First-principles data

DFT (PBE) gives Pb2ZnS2Te (I4mm) (at 3 GPa) a mean atomic volume of 27 Å^3/atom.
PET-OMat-S+D3(BJ) (machine-learned potential) gives Cu2BiSbS4 (P21/m) (-1.2% uniaxial strain along [010]) a mean atomic volume of 21 Å^3/atom.
PET-OMat-S (machine-learned potential) gives CsAg3O2 (P-3m1) (-0.8% biaxial strain in the (0001) plane) a mean atomic volume of 27 Å^3/atom.
PET-OMAD-S (machine-learned potential) gives orthorhombic Ba2SiO4 (Pnma) (+0.75% biaxial strain in the (010) plane) a mean atomic volume of 16 Å^3/atom. Measurements on unstrained Ba2SiO4 (Pnma) find a volume of 15.84 Å³/atom (diffraction).
r2SCAN+rVV10 predicts that 2H-WSe2 (P63/mmc) (+2% biaxial strain in the (0001) plane) has a mean atomic volume of 21 Å^3/atom. When unstrained WSe2 (P63/mmc) is measured, the volume is 20.26 Å³/atom (diffraction).
DFT (PBE) predicts that T-La2CuO4 (I4/mmm) (+3.6% biaxial strain in the (110) plane) has a mean atomic volume of 14 Å^3/atom. In experiments on unstrained La2CuO4 (Cmce), the volume is 13.63 Å³/atom (diffraction).
AM05 predicts that B2 CoAl has a mean atomic volume of 11 Å^3/atom.
rVV10 predicts that hexagonal GeSb4Te7 (P-3m1) (-1.2% biaxial strain in the (0001) plane) has a mean atomic volume of 33 Å^3/atom.